At the r²SCAN level, AsNiTi (#189) shows a crystallographic density Dx of 7.33 g/cm³, a formation energy with respect to competing phases of 22 meV per atom, an E_coh of 4.87 eV/atom and a total density of states (TDOS) at EF of 0.17 per eV per atom. Measurements on Ga2S3 (Cc) find a band gap of 3.4 eV. At the r2SCAN+rVV10 level, monoclinic Ga2S3 shows a theoretical E_gap of 2.31 eV. At the r2SCAN+rVV10 level, H2O5Si2Zr (#5) shows a net magnetic moment μ of 0.00 μ_B/atom. According to r²SCAN, MgO3Re (#161) has a highest magnetic moment on any atom of 1.30 Bohr magnetons, a magnetization of 0.00 T and an energy of the lowest non-ferromagnetic order relative to the ferromagnetic state of -227 meV per magnetic atom. At the perturbation theory for the dielectric response (r2SCAN) level, AgLiSrTe2 (#156) shows an electronic dielectric constant used for the polaron calculation of 6.40. According to GGA-PBEsol, Ca3HgTl (I4mm) has a crystallographic density Dx of 5.91 g/cm³ and a total density of states (TDOS) at EF of 0.59 per eV per atom. At the GGA-PBE level, CaGd3O4Sb (#8) shows an atomic volume of 19.2 Å3/atom. At the GGA-PBE level, PSTi2 (#194) shows an E_f of -1.26 eV/atom. According to HSE06, on the structure from r2SCAN, Ba3O9SrTa2 (#164) has an ε∞ (HSE06) of 3.90. According to r2SCAN+rVV10, Rb2Sc2Se5Sn (#11) has an E_f of -1.55 eV/atom. According to r2SCAN+rVV10, CI2Sc2 (#164) has a crystallographic density Dx of 5.11 g/cm³, a formation energy with respect to competing phases of 24 meV per atom and an E_coh of 4.91 eV/atom. At the an optimally tuned hybrid (PBE-based, with a spin-orbit correction) level, InSe2Tl (#119) shows a theoretical Eg,dir − Eg,fund (OT hybrid functional) of 0.33 eV. Measurements on CaMgO6Si2 (C2/c) find a volume of 10.98 Å³/atom (diffraction). According to HSE06, diopside (CaMgO6Si2) has an atomic volume of 11.1 Å3/atom. According to r²SCAN, FeGaPt2 (#139) has a crystallographic density Dx of 15.03 g/cm³, a formation energy with respect to competing phases of 56 meV per atom, an E_coh of 5.19 eV/atom and a total density of states (TDOS) at EF of 0.32 per eV per atom. According to r²SCAN, ZnMnCr4S8 (F-43m) has a crystallographic density Dx of 3.83 g/cm³, a formation energy with respect to competing phases of 0 meV per atom and an E_coh of 4.11 eV/atom. According to r2SCAN+rVV10, CsCuWS4 (I-4) has a negative of the reaction energy for O2 uptake of 4.53 eV per molecule and a relative mass taken up as O2 in the first step of 5.7 %.